1. thortveitite-type In2Ge2O7 [C2/m]: r2SCAN+rVV10 cell volume per atom 12.9 Å³ per atom [observed: volume 12.54 Å³/atom (diffraction)]
2. hexagonal Co3NiIr2 [P-62m]: r2SCAN meta-GGA cell volume per atom 12.1 Å³ per atom
3. Rb2BaCa2ThO6 [C2/m]: HSEsol cell volume per atom 17.2 Å³ per atom
4. orthorhombic ErLuNi [Pnma]: r2SCAN meta-GGA cell volume per atom 21.7 Å³ per atom
5. monoclinic Ca2PbSnSi2O10 [P2_1/m]: r2SCAN meta-GGA cell volume per atom 13.4 Å³ per atom
6. tetragonal AcTaO4 [I4_1/a]: r2SCAN meta-GGA cell volume per atom 15.3 Å³ per atom
7. trigonal V14SiCH3Se28 [P3]: r2SCAN+rVV10 cell volume per atom 22.5 Å³ per atom
8. Ti16Ge8O47Te [P1], no spin: HSE06 hybrid DFT cell volume per atom 19.8 Å³ per atom